## ScAlN2 (P4/mmm), (110) surface, 6.4 Å film
r2SCAN+D3(BJ)-ATM results
calculated minimum vertical band gap: 1.731 eV

## Sn2SeTe (C2/m), (100) surface, 14.2 Å film
HSE06 results
remark: doubtful: the gap is so narrow that the bands may be crossed or inverted
calculated minimum vertical band gap: 0.048 eV

## SrCd$_2$Sb$_2$, film, in (11-20) orientation,, about 9 Å thick
r²SCAN results
calculated minimum vertical band gap: 0.991 eV

## Li$_2$O(311) (Fm-3m), 12.6 Å film
HSE06@PBE results
calculated minimum vertical band gap: 4.274 eV

## cubic CdF$_2$(111), 15.9 Å film
PBEsol+D3(BJ) results
calculated minimum vertical band gap: 3.146 eV
measured: bulk CdF2 (Fm-3m): smallest direct gap 8.4 eV

## ferroelectric LiNbO$_3$(11-20), 5.2 Å film
LDA results
calculated minimum vertical band gap: 3.427 eV
measured: bulk LiNbO3 (R3c): smallest direct gap 4.3 eV (single crystal, 298 K, direct transition)

## ordered MoS$_{1.5}$Te$_{0.5}$ (P2$_1$/m)
HSE06 results
calculated minimum vertical band gap: 1.697 eV

## CuPt-ordered InGaP2 (R3m)
HSE06@PBE results
calculated minimum vertical band gap: 1.454 eV
measured: band gap 1.85 eV (CuPt-ordered, 298 K, ordered alloy, smallest gap observed)